First-principles data

| compound | symmetry | case | functional | result | measured |
|---|---|---|---|---|---|
| In5Se8 | F-43m | (311) surface | r2SCAN+rVV10 | E_surf 0.3 J m⁻² | - |
| Ca2Zr2O5Cl2 | I4/mmm | - | r2SCAN+rVV10 | heat of formation -3.4 eV per atom | - |
| Ag2CdGeTe2Se2 | C2 | (100) surface | the study of adsorption in HSE06+D4 (starting from r2SCAN+rVV10's structures) | HSE06-D4 adsorption energy of CO -0.20 eV | - |
| CuC2N4H3 | P2_1/c | - | r2SCAN+rVV10 | density 2.69 g/cm3; energy above the convex hull of competing phases 147 meV/atom; cohesive energy per atom 4.60 eV per atom | - |
| pyrochlore Y2Mn2O7(211) | - | - | r2SCAN+rVV10 | E_surf 2.1 J m⁻² | - |
| O'3-sodium nickel oxide | C2/m | transition: Néel | HSE06 fit to orders | paramagnetic Curie temperature θ_p by energy-mapping analysis with HSE06 0.0 K | Curie-Weiss temperature = 36 K (from the magnetic susceptibility, on a powder) |
| ZrCu4Ag | F-43m | neutral Cu vacancy | r²SCAN | vacancy-induced change in total magnetic moment 0.00 μ_B | - |
| Ba2Al2I | P6_3/mmc | - | r2SCAN (on a learned potential's structures, which DFT didn't relax again where its forces were small, with any size correction from that potential's own relaxations) | interstitial He migration barrier along the lowest-energy path 0.42 eV | - |
| SrAuIn | Pnma | - | GGA-PBEsol | density 8.68 g/cm3; energy above the convex hull of competing phases -39 meV/atom; density of states at the Fermi level 0.43 per eV per atom | - |
| CrTa2S6 | C2/m | - | r2SCAN+rVV10 | density 5.64 g/cm3; energy above the convex hull of competing phases 10 meV/atom; cohesive energy per atom 5.44 eV per atom; density of states at the Fermi level 0.26 per eV per atom | - |
| MnGe2Se4(001) | P2_1/m | - | r2SCAN+rVV10 | VBM depth below vacuum 5.2 eV | - |
| Sb2OSe2 | C2/m | neutral O vacancy | r2SCAN+rVV10 | formation energy of a vacancy of the most electronegative species 3.39 eV; vacancy-induced change in total magnetic moment 0.00 μ_B | - |